Simulation summary

Q: What does DFT-LDA give for CdBaSe2 (P63/mmc)?
A: The mean electron mass is 0.13 m_e.

Q: What does HSEsol give for RuCoPbO6 (P312) (at 8 GPa)?
A: The net moment is 0.33 μB/atom.

Task: estimate the GGA-PBEsol result for Sr2Rh3Al (R-3m).
Answer: lowest optical phonon at the zone centre (negative if imaginary) 85.17 cm⁻¹, resistivity from phonons at 300 K (in the basal plane) 28.29 μΩ cm, resistivity from phonons at 300 K (along c) 24.09 μΩ cm, electron-phonon coupling constant λ 0.337 and electrons' mean free path at 300 K 7.270 nm

Q: What does r2SCAN meta-GGA give for PtS (P42/m) (-4.5% uniaxial strain along [110])?
A: The volume is 16.9 Å³/atom.
In experiments on unstrained PtS (P42/mmc), the volume is 18.36 Å³/atom (diffraction).

Task: estimate the GGA-PBEsol result for ZnRh5 (P4/mmm).
Answer: elastic constant C33 346.4 GPa, elastic constant C44 159.1 GPa, Poisson's ratio (Hill average) 0.276, longitudinal speed of sound in a polycrystal 6.027 km/s, transverse speed of sound in a polycrystal 3.351 km/s and elastic Debye temperature 467.4 K

Q: What does GGA-PBEsol give for Au2KCs3P2 (Pm) (remark: without LO-TO splitting)?
A: The top optical phonon is 307 cm-1.

Q: What does optB88-vdW give for CdI2-type tin diselenide (+2.25% [11-20]/[0001] shear strain) (remark: without LO-TO splitting)?
A: The top optical phonon is 226 cm-1.

Task: estimate the GGA-PBEsol result for barium thiosilicate (P21/m).
Answer: bulk modulus 33 GPa

Task: estimate the TASK result for Cu2Sc2Sr3O5Se2 (I4/mmm).
Answer: computed smallest direct gap 2.771 eV
Experimentally, it has a band gap of 2.9 eV.

Task: estimate the r2SCAN+rVV10 result for SnZrHf2Se4S4 (C2/m).
Answer: energy of formation -1.36 eV/atom

Task: estimate the HSE06 hybrid DFT result for Mo2CaSrO8 (I-4) (remark: doubtful: it includes the strain energy of another functional's geometry).
Answer: energy of mixing from CaMoO4 and SrMoO4 in the I41/a structure 7.399 meV/atom

Task: estimate the r2SCAN+SOC result for Ge2NiF6 (P-3).
Answer: computed band gap 2.83 eV

Q: What does rev-vdW-DF2 give for GeSc2STe3 (R3m) (-1% biaxial strain in the (0001) plane)?
A: The computed band gap is 0.00 eV.

Q: What does GGA-PBEsol give for Zn2IrAg (I-4m2)?
A: The elastic constant C13 is 145.3 GPa, the elastic constant C33 is 202.3 GPa, the elastic constant C44 is 28.53 GPa, the Drude plasma energy (mean over directions) is 5.548 eV, the Drude plasma energy (in the basal plane) is 5.048 eV and the Drude plasma energy (along c) is 6.433 eV.

Q: What does r2SCAN meta-GGA give for LiAgAl2Te2Se2 (C2) (remark: doubtful)?
A: The hole mass (harmonic mean over directions) is 0.639 m_e.

Q: What does GGA-PBEsol give for RhKSe2 (R-3m)?
A: The elastic constant C13 is 36.21 GPa, the elastic constant C33 is 67.41 GPa, the elastic constant C44 is 29.33 GPa, the Poisson's ratio (Hill average) is 0.274, the longitudinal speed of sound in a polycrystal is 4.214 km/s and the transverse speed of sound in a polycrystal is 2.350 km/s.

Q: What does r2SCAN meta-GGA give for Ta2SrPb3O9 (P63/m)?
A: The mean electron mass is 2.78 m_e.

Q: What does vdW-DF give for RbKH2 (R3m) (remark: doubtful)?
A: The hole mass (harmonic mean over directions) is 3.896 m_e.

Task: estimate the PET-OMAD-S (machine-learned potential) result for Be4SiGe (R-3m).
Answer: shear modulus (Hill average) 45.60 GPa, Young's modulus (Hill average) 117.0 GPa, elastic constant C11 168.6 GPa, elastic constant C12 58.47 GPa, elastic constant C13 44.12 GPa and elastic constant C33 180.8 GPa

Task: estimate the GGA-PBEsol result for zincblende indium phosphide (+1.8% [001]/[110] shear strain).
Answer: energy relative to the unstrained cell 1.112 meV/atom and shear stress 0.782 GPa

Task: estimate the rev-vdW-DF2 result for PdNiAuSn (I-4m2).
Answer: energy of formation -0.22 eV/atom

Task: estimate the SevenNet-l3i5 (machine-learned potential) result for La3ZnIn2 (P4/mmm).
Answer: volume 29.6 Å³/atom

Q: What does GGA-PBEsol give for Mg2Bi2O7 (C2/m)?
A: The energy of formation is -1.40 eV/atom.

Task: estimate the HSE06 hybrid DFT result for HgTlInSnI4 (Cm).
Answer: volume 40.9 Å³/atom